Calculations on Fe3GaO6 (space group Ima2) with r2SCAN+U yield a net magnetic moment of 1.00 μB per atom.

In the lab, ScFe2 (P63/mmc) shows a net moment of 0.773 μB/atom (at 4 K, from magnetisation isotherms, on a powder). With DFT (PBE), we obtain for C14 ScFe2 a net magnetic moment of 0.89 μB per atom.